Computed values

## HfTeF$_{2}$ (space group P4/mmm), -2% (001) biaxial strain
PET-MAD-S 1.6 (machine-learned potential) results
average volume per atom: 23.0 Å³/atom

## ditantalum pentoxide (Ta$_{2}$O$_{5}$) (space group Cmmm), +1.5% [010] uniaxial strain
SevenNet-0 (machine-learned potential) results
average volume per atom: 14.2 Å³/atom
measured: unstrained Ta2O5 (Pmmm): volume = 12.73 Å³/atom (diffraction)

## wurtzite AlSb (space group P63mc), at 0.5 GPa
MACE-MPA-0 (machine-learned potential) results
modulus of rigidity (Hill average): 24.34 GPa
isotropic Young's modulus in the Voigt–Reuss–Hill (VRH) scheme: 63.54 GPa
elastic stiffness c11: 88.84 GPa
elastic stiffness c12: 42.16 GPa
elastic stiffness c13: 33.33 GPa
elastic stiffness c33: 94.04 GPa
measured: AlSb (F-43m) at ambient pressure: shear modulus = 32.5 GPa (isotropic average), Young's modulus = 83 GPa (polycrystal, 298 K)

## RbAgF$_{3}$ (space group Pm-3m), +0.5% [111] uniaxial strain
DFT (PBEsol) results
density of electronic states g(E) within roughly 0.2 eV on either side of the Fermi level: 0.273 states/eV per atom
strain energy: 0.018 meV/atom
uniaxial stress σ (positive in tension): 0.216 GPa

## ZrSiC$_{2}$ (space group P3m1), ordered, space group P3m1, 38% unlike pairs
DFT (PBE) results
remark: doubtful: it includes the strain energy of another functional's geometry
energy difference ΔE with respect to the P63mc ordered configuration: -39.03 meV/atom

## smithsonite (zinc(II) carbonate) (space group R-3c), -3.6% uniaxial deformation along [0001], cell otherwise fixed
DFT (PBEsol) results
mean nearest-neighbour distance: 1.449 Å
minimum first-shell distance around C: 1.291 Å
first-shell C bond distance (max.): 1.291 Å

## YLuO$_{3}$ (space group R3c)
hybrid DFT (HSE06) results
calculated lowest direct band-gap energy E$_{dir}$: 6.077 eV

## Cd2SeTe (space group R3m), -3% biaxial strain in the (0001) plane
Stillinger-Weber (force field) results
remark: without LO-TO splitting
ω$_{max}$(Γ): 250 1/cm

## ordered Na$_{0.5}$Li$_{0.5}$TaO$_{3}$ (space group R3)
MS2 results
calculated lowest direct band-gap energy E$_{dir}$: 3.512 eV

## L12 NiAu$_{3}$
DFT (PBEsol) results
average volume per atom: 15.4 Å³/atom

## ordered Hf$_{0.5}$Ti$_{0.5}$O$_{2}$ (space group R-3m), at 15 GPa
MACE-MPA-0 (machine-learned potential) results
average volume per atom: 9.6 Å³/atom

## Sb$_{2}$FeGaO$_{6}$ (space group R3), -3% (0001) biaxial strain
hybrid DFT (HSE06) results
maximum site-projected spin moment: 4.170 μ_B